Relaxed structures from a DFT study of BAs (F-43m) with Cd on 6.25% of the B sites (2.3×10²¹ cm⁻³); periodic array of neutral dopants, at the undoped r2SCAN lattice

They can include metastable forms, forms that only their symmetry keeps from distorting, and reference structures, such as a clean host or a free molecule. Many lattices were held, and may come from another functional.

A doped cell (CdB15As16), relaxed in r2SCAN on the undoped crystal's lattice:
{"group": "I-43m", "cell": {"a": 9.569}, "sites": [["As", "8c", 0.1443, 0.1443, 0.1443], ["As", "24g", 0.1217, 0.1217, 0.6248], ["B", "6b", 0, 0, 0.5], ["B", "24g", 0.0013, 0.255, 0.255], ["Cd", "2a", 0, 0, 0]]}
